{"compound": "Hg2SeTe", "space_group": "R3m", "system": "+2% uniaxial strain along [0001]", "method": "PBE", "mean lateral strain ε_lat [%]": -0.564}
{"compound": "orthorhombic GdCoNi4", "space_group": "Cmmm, No. 65", "method": "WC", "N(E) within ~0.2 eV of E_F [states/eV per atom]": 1.191, "degree of spin polarisation around E_F [%]": -51.04, "maximum local spin moment [μB]": 6.853}
{"compound": "8H-zinc monosulfide", "space_group": "P6_3mc, No. 186", "system": "+2.4% (0001) biaxial strain", "method": "TPSS", "theoretical band gap E_g [eV]": 2.1, "experiment": "unstrained ZnS (8H, P63mc): band gap 3.83 eV"}
{"compound": "GeSiC2", "space_group": "P-6m2", "system": "-0.75% biaxial strain in the (0001) plane", "method": "PBE+D3(BJ)", "(0001) out-of-plane strain [%]": 0.010}
{"compound": "rhombohedral barium metatitanate", "space_group": "R3m, No. 160", "method": "PBE", "mean atomic volume [Å^3/atom]": 13, "experiment": "volume 12.85 Å³/atom (diffraction)"}
{"compound": "rhombohedral Mg2AsI", "space_group": "R3m, No. 160", "method": "PBEsol", "remark": "without LO-TO splitting", "highest optical phonon frequency at Γ [cm⁻¹]": 344}
{"compound": "Na2CuO2", "space_group": "Immm", "method": "optB88-vdW", "remark": "doubtful: it includes the strain energy of another functional's geometry", "heat of formation [eV atom⁻¹]": -1.3}
{"compound": "tetragonal GeOS", "space_group": "P4/nmm, No. 129", "method": "LDA+U", "theoretical band gap E_g [eV]": 0.0}
{"compound": "tetragonal PbZrO2Se", "space_group": "P4mm, No. 99", "system": "+1% (100) biaxial strain", "method": "PET-OMAD-S (machine-learned potential)", "mean atomic volume [Å^3/atom]": 19}
{"compound": "Hf3Mo3C2N4", "space_group": "P-3m1", "system": "at 10 GPa", "method": "PBEsol", "N(E) within ~0.4 eV of E_F [states/eV per atom]": 0.439}
{"compound": "monoclinic Ga3PAs2", "space_group": "Cc, No. 9", "method": "PBEsol", "remark": "doubtful: it includes the strain energy of another functional's geometry", "heat of formation [eV atom⁻¹]": -0.3}
{"compound": "CaF2-type platinum dialuminide", "method": "PET-OMat-S (machine-learned potential)", "heat of formation [eV atom⁻¹]": -0.9, "experiment": "formation enthalpy -252 kJ/mol (quoted from the de Boer and Pretorius compilations)"}
{"compound": "tetragonal ZrAu2", "space_group": "I4/mmm, No. 139", "method": "PBE", "heat of formation [eV atom⁻¹]": -0.6}
{"compound": "cubic PtIrSi", "space_group": "F-43m, No. 216", "method": "r²SCAN", "N(E) within ~0.2 eV of E_F [states/eV per atom]": 0.279, "average Fermi velocity [10⁵ m/s]": 11.04}
{"compound": "trigonal GaAl5PAs5", "space_group": "P3m1, No. 156", "method": "PBE", "heat of formation [eV atom⁻¹]": -0.2}
{"compound": "alpha-elemental boron", "space_group": "R-3m, No. 166", "system": "+1.5% [1-100] uniaxial strain, lateral dimensions fixed", "method": "HSE06@PBE", "theoretical lowest direct band-gap energy E_dir [eV]": 2.628, "experiment": "B (amorphous): smallest direct gap 2.08 eV (298 K, onset of direct absorption, tentative assignment, 0.37 um film, optical absorption)"}
{"compound": "monoclinic ordered In0.5Ga1.5O3", "space_group": "Cm, No. 8", "method": "vdW-DF-C09", "electron band mass [m0]": 0.17}
{"compound": "rhombohedral AgNiCu2", "space_group": "R-3m, No. 166", "system": "in the CoNiCu2 lattice", "method": "PBE", "theoretical band gap E_g [eV]": 0.0}
{"compound": "cubic SrPbTi2O6", "space_group": "Fm-3m, No. 225", "system": "in the BaSrTi2O6 lattice", "method": "PBEsol", "theoretical lowest direct band-gap energy E_dir [eV]": 1.896}
{"compound": "Ag2Bi2SO3", "space_group": "Imm2", "method": "r²SCAN+D3(BJ)", "orientationally averaged effective hole mass (harmonic average) [m0]": 0.188}
{"compound": "Al3Ga2N5", "space_group": "R-3m", "method": "MACE-MPA-0 (machine-learned potential)", "mean atomic volume [Å^3/atom]": 9}
{"compound": "monoclinic In3GaN3As", "space_group": "Pm, No. 6", "system": "uniaxially strained by -2.4% along [100]", "method": "LDA", "mean atomic volume [Å^3/atom]": 17}
{"compound": "trigonal MgZn4CuO6", "space_group": "P3m1, No. 156", "method": "RPBE", "remark": "doubtful: it includes the strain energy of another functional's geometry", "heat of formation [eV atom⁻¹]": -1.4}
{"compound": "Hf3Cu4As2", "space_group": "P-62m", "method": "r²SCAN", "heat of formation [eV atom⁻¹]": -0.5}
{"compound": "hexagonal ordered Ta0.5Nb0.5P", "space_group": "P-6m2, No. 187", "method": "PET-OMat-S (machine-learned potential)", "lowest ω_opt(Γ) (< 0 if imaginary) [cm⁻¹]": 178.9}
{"compound": "monoclinic SnSiGeAs4", "space_group": "P2, No. 3", "system": "ε_biax = -1.5% in the (001) plane, all other strains zero", "method": "PBE", "theoretical band gap E_g [eV]": 0.0}
{"compound": "CdI2-type MgI2", "space_group": "P-3m1", "system": "+2.4% biaxial strain in the (0001) plane, other dimensions held", "method": "LDA", "remark": "doubtful", "electron band mass [m0]": 0.23}
{"compound": "orthorhombic aluminium antimonide (AlSb)", "space_group": "Cmcm, No. 63", "system": "uniaxially strained by +1.5% along [010]", "method": "PBE", "remark": "without LO-TO splitting", "highest optical phonon frequency at Γ [cm⁻¹]": 238, "experiment": "unstrained AlSb (F-43m): highest zone-centre phonon 319 cm⁻¹ (infrared reststrahlen reflectivity)"}
{"compound": "trigonal AuBi", "space_group": "P3m1, No. 156", "method": "WC", "theoretical band gap E_g [eV]": 0.0}
{"compound": "cubic MgMn", "space_group": "Pm-3m, No. 221", "method": "WC", "N(E) within ~0.4 eV of E_F [states/eV per atom]": 0.887, "maximum local spin moment [μB]": 3.691}
{"compound": "AlB5As6", "space_group": "P-62m", "method": "PET-OMAD-S (machine-learned potential)", "remark": "doubtful: it includes the strain energy of another functional's geometry", "heat of formation [eV atom⁻¹]": 0.5}
{"compound": "trigonal Sn2ZnS3", "space_group": "P3m1, No. 156", "method": "PBE", "theoretical lowest direct band-gap energy E_dir [eV]": 1.465}